First-principles data

We ran PBEsol on the (110) surface of YbGa (Pm-3m) (10.0 Å film) and found that its WF is 3.15 eV.
When a nanosheet of 2H-Se2V (thickness of 3 layers) is calculated with rVV10, the WF is 5.47 eV. Measurements on Se2V (P-3m1) find a work function of 5 eV (film, 1 layer, 300 K, synchrotron photoemission).
We ran PBEsol on the (1 1 0) surface plane of CoFeGaSi (F-43m) (film thickness 5.9 Å) and found that its WF is 4.96 eV.
We ran HSE06 on the (11-20) surface plane of Mo2NiRu3 (P3m1) (film thickness 6.8 Å) and found that its WF is 4.18 eV.
When the (110) surface of MnP-type WP (Pnma) (8.4 Å film) is calculated with HSE06, the WF is 4.70 eV.
We ran PBEsol on the (1 1 0) surface plane of AgCu7 (P4/mmm) (film thickness 3.7 Å) and found that its WF is 4.76 eV.
We ran PBEsol on the (11-20) surface of AuSb (R-3m) (4.1 Å film) and found that its WF is 4.47 eV.
When a (001)-oriented film of HfNiSc (roughly 8 angstroms thick, using the ordered phase's crystallographic axes, outermost scandium atoms replaced by titanium) is calculated with HSE06 (remark: doubtful), the WF is 3.41 eV.